First-principles data

CClN (I4mm) was studied in PET-MAD-S 1.6+D3(BJ) (machine-learned potential), where its volume per atom equals 23 Å^3/atom. In the lab, CClN (Pmmn) shows a volume of 21.63 Å³/atom (diffraction).
Cs2Cu2HfSe4 (P2) (C222 order with 100% unlike pairs) was studied in HSE06, where its calculated E<sub>gap</sub> equals 2.8 eV.
triclinic K<sub>2</sub>BaGeSSe<sub>3</sub> (P1, triclinic) was studied in HSE06, where its E<sub>form</sub> equals -1.3 eV atom⁻¹.
Within r²SCAN, orthorhombic Ga<sub>2</sub>Cu<sub>5</sub>ZnCa<sub>4</sub> (Amm2, orthorhombic) is found to have a mass per unit volume of 5.268 g/cm³, a mean nearest-neighbour distance of 2.773 Å, a cell parameter a of 8.546 Å, a b-axis lattice constant of 5.414 Å, a c of 9.305 Å and a Ga-site bond length averaged over the 6 nearest neighbours of 2.641 Å.
Within HSEsol, hexagonal Ti<sub>2</sub>Se<sub>3</sub>Te (P-6m2, hexagonal) is found to have a DOS near E<sub>F</sub> (about ±0.4 eV) of 0.282 states/eV per atom.
Ta5Nb4 (I4/mmm) (+3% uniaxial strain along [001], other dimensions held) was studied in GGA-PBEsol, where its calculated E<sub>gap</sub> equals 0.0 eV.
orthorhombic ZnCu<sub>2</sub>Au<sub>6</sub> (Fmmm, orthorhombic) was studied in r2SCAN+rVV10, where its E<sub>form</sub> equals -0.1 eV atom⁻¹.
trigonal Sn<sub>2</sub>Ir<sub>2</sub>Mg (P-3m1, trigonal) was studied in GGA-PBEsol, where its volume per atom equals 19 Å^3/atom.